Computed values

Compound & Symmetry & System & Theory & Remark & Volume [Å³/atom] & experimental value \\
\hline
Hg$_2$TeSe & P-4m2, tetragonal & - & N12-SX & - & 32.5 & - \\
magnesium osmium oxide (MgOsO$_4$) & P2/c, monoclinic & - & HSE06 & - & 10.8 & - \\
intermetallic Ba$_2$Ag$_2$In & Immm, orthorhombic & - & HSEsol & - & 30.6 & - \\
calcium rhodium thallium silicide (CaRh$_2$TlSi) & I4mm, tetragonal & at 5 GPa & PBEsol & - & 18.2 & - \\
β-Ga$_2$O$_3$ & - & -1% axial strain in the [010] direction & PBEsol & - & 10.5 & unstrained Ga2O3 (C2/m): volume 10.44 Å³/atom (273 K, diffraction) \\
intermetallic Hf$_3$Zn$_2$In & P4/mmm, tetragonal & - & PBEsol & - & 18.5 & - \\
mercury aluminum selenide (HgAl$_2$Se$_2$) & R-3m, rhombohedral & - & PBEsol & doubtful: it relaxed to a cell whose proportions differ from the given one's by over 8% & 26.7 & - \\
Ba$_4$SnGeSeS$_7$ & P1, triclinic & - & HSE06 & - & 29.9 & - \\
Cd$_4$Cu$_4$S$_7$Se & P3m1, trigonal & - & r²SCAN & - & 21.3 & - \\
zinc-blende HgTe & - & - & AM05 & - & 35.2 & volume 34.01 Å³/atom (diffraction) \\
InGa3AsBi3 & Amm2 & -0.5% biaxial strain in the (001) plane & r²SCAN & - & 30.9 & - \\
lead rhenium oxide (PbRe$_2$O$_6$) & P-31m, trigonal & - & PBEsol & doubtful & 13.9 & - \\
Al$_6$PAs$_5$ & C222, orthorhombic & ε$_{biax}$ = -1.5% in the (001) plane & OFR2 & - & 22.0 & - \\
magnesium tin nitride (MgSnN$_2$) & P3m1, trigonal & - & LDA & - & 13.7 & - \\
cobalt sulfide (CoS) & F-43m, cubic & - & PBEsol & - & 14.6 & CoS (P63/mmc): volume 12.66 Å³/atom (diffraction) \\
rubidium iridium selenide (RbIrSe$_2$) & R-3m, rhombohedral & - & r²SCAN & - & 24.2 & - \\
SbNO & Cc, monoclinic & ε$_{biax}$ = +1% in the (001) plane & PBEsol & - & 20.4 & - \\
MgZn$_5$S$_2$Se$_4$ & Cm, monoclinic & - & r²SCAN & - & 22.2 & - \\
intermetallic NbRu$_2$In & Fm-3m, cubic & - & rev-vdW-DF2 & - & 16.2 & - \\
half-Heusler ZrIrAs & - & - & r2SCAN0 & - & 18.8 & - \\
intermetallic AuAg & Pmma, orthorhombic & - & PBEsol & - & 16.8 & - \\
Bi$_2$VSbO$_8$ & I-4, tetragonal & - & mBEEF & - & 13.4 & - \\
AgPO3 & C2/m & - & PBEsol & - & 10.8 & AgPO3 (P21/c): volume 13.11 Å³/atom (diffraction) \\
TlCdInI2Br4 & C2 & - & rev-vdW-DF2 & - & 37.0 & - \\
SrLuAgSe3 & Cmcm & - & PBEsol & - & 24.0 & - \\
fluorite CdF2 & Fm-3m & - & vdW-DF-cx & - & 13.0 & volume 13.03 Å³/atom (diffraction) \\
Ba3SiO & Imma & - & r²SCAN & - & 30.9 & - \\
TlPF$_6$ & R-3m, rhombohedral & - & PBEsol & - & 15.0 & TlPF6 (Pa-3): volume 15.64 Å³/atom (diffraction) \\
rhodium bismuth selenide (RhBiSe) & P2$_1$3, cubic & - & PBEsol & - & 20.6 & - \\
CaGeAs$_2$O$_8$ & C2/m, monoclinic & - & PBEsol & - & 12.4 & - \\
Li$_3$Cl$_2$At & Imm2, orthorhombic & ε$_{biax}$ = +2.4% in the (001) plane & AM05 & - & 25.5 & - \\
WMoRh2 & Pmmm & - & HISS & - & 14.2 & - \\